{"formula": "CuH2OCl", "sg": "Pmma", "xc": "PBEsol", "G_VRH [GPa]": 9.23, "Hill Young's modulus EH [GPa]": 25.68, "Hill-averaged Poisson ratio": 0.391, "longitudinal sound speed in the polycrystalline material [km/s]": 3.833, "isotropic aggregate VS [km/s]": 1.621}
{"formula": "Co13Rh3", "sg": "#35", "xc": "r2SCAN", "magnetic moment per atom [Bohr magnetons per atom]": 1.61}
{"formula": "hexagonal Gd2O3", "sg": "P-3m1", "case": "+0.8% biaxial strain in the (11-20) plane", "xc": "r2SCAN", "remark": "doubtful", "average electron effective mass [m_0]": 0.73}
{"formula": "LiPtSr2", "sg": "#160", "case": "constrained to the Sr2PtZn lattice", "xc": "optB86b-vdW", "density of states within about 0.2 eV of the Fermi energy [states/eV per atom]": 0.647}
{"formula": "palmierite-type Nb2Ba3O8", "case": "(0001) biaxial strain, ε∥ = +1%, ε⊥ = 0", "xc": "HSE06", "computed VBM–CBM gap [eV]": 6.10}
{"formula": "Ga3BP4", "sg": "I-42m", "xc": "PBEsol+D3(BJ)", "computed VBM–CBM gap [eV]": 1.06}
{"formula": "Lu2CCl2", "sg": "#166", "case": "+2% [1-100] uniaxial strain, lateral dimensions fixed", "xc": "r2SCAN", "computed VBM–CBM gap [eV]": 1.21}
{"formula": "3R-WS2", "sg": "R3m", "case": "+1.5% shear strain between [1-100] and [11-20]", "xc": "HSE06+D3", "mean nearest-neighbour distance [Å]": 2.385, "shortest W–neighbor distance in the first coordination shell [Å]": 2.385, "maximum first-shell W–neighbour separation r_max [Å]": 2.397}
{"formula": "Ga8P7Sb", "sg": "#121", "case": "(001) biaxial strain, ε∥ = +1.6%, ε⊥ = 0", "xc": "HSE06", "computed smallest direct gap [eV]": 1.826}
{"formula": "Mn2HgGa", "sg": "P4/mmm", "xc": "MS-B86bl", "magnetic moment per atom [Bohr magnetons per atom]": 1.55}
{"formula": "Cd4MgS4Te", "sg": "#119", "xc": "MACE-MPA-0 (machine-learned potential)", "elastic stiffness coefficient c44 [GPa]": 22.43, "Hill-averaged Poisson ratio": 0.360, "longitudinal sound speed in the polycrystalline material [km/s]": 3.909, "isotropic aggregate VS [km/s]": 1.826, "Debye temperature from elastic constants [K]": 202.8}
{"formula": "PNO2F6", "sg": "C2/m", "case": "-2% biaxial strain in the (001) plane", "xc": "MACE-MPA-0+D3(BJ) (machine-learned potential)", "average volume per atom [Å³ per atom]": 12.6}
{"formula": "IrTeBr", "sg": "#12", "xc": "DSH", "computed smallest direct gap [eV]": 1.606}
{"formula": "In2Ge3S3Te3", "sg": "#160", "xc": "HSE06", "computed VBM–CBM gap [eV]": 0.00}
{"formula": "Hf2NbGa", "sg": "Cmcm", "case": "on the lattice of Hf2NbAl", "xc": "r2SCAN", "incompressibility [GPa]": 120}
{"formula": "HgMgRb2F6", "sg": "#225", "xc": "r2SCAN", "average electron effective mass [m_0]": 0.62}
{"formula": "La3MgO", "sg": "#221", "case": "under an applied pressure of 1 GPa", "xc": "PET-OMAD-S (machine-learned potential)", "average volume per atom [Å³ per atom]": 26.0}
{"formula": "Cu6SnO8", "sg": "Fm-3m", "xc": "MACE-MPA-0 (machine-learned potential)", "incompressibility [GPa]": 126}
{"formula": "TiSiO4", "sg": "Cmmm", "case": "on the lattice of GeSiO4", "xc": "r2SCAN", "mean nearest-neighbour distance [Å]": 1.779, "mean distance d_avg of the 6 nearest atoms from the Ti site [Å]": 1.902}
{"formula": "ZnSn3N2", "sg": "#194", "xc": "PBEsol", "computed VBM–CBM gap [eV]": 0.00}
{"formula": "alpha-Ga2O3", "sg": "R-3c", "case": "+1.5% shear strain between [0001] and [11-20]", "measured": "Ga2O3 (R-3c): refractive index 2.01 (film, 269 nm, at 633 nm, spectroscopic ellipsometry)", "xc": "HSE06+BSE", "index of refraction n at a wavelength of 589 nm accounting for electron-hole attraction": 2.088}
{"formula": "C4H4N8O2", "sg": "#14", "case": "+2.4% [001] uniaxial strain, lateral dimensions fixed", "xc": "r2SCAN", "remark": "doubtful", "orientationally averaged effective hole mass (harmonic average) [m_0]": 4.475}
{"formula": "Co10TaNb", "sg": "#149", "case": "under an applied pressure of 1.5 GPa", "xc": "PBEsol+DMFT", "long-time d-shell moment in the paramagnet (maximum over sites) [Bohr magnetons]": 0.498, "largest instantaneous d-shell magnetic moment [Bohr magnetons]": 1.735, "QP mass enhancement": 1.720}
{"formula": "ZnPd2Ag", "sg": "#225", "case": "constrained to the MgPd2Zn lattice", "xc": "HSE06", "density of states within about 0.2 eV of the Fermi energy [states/eV per atom]": 0.132}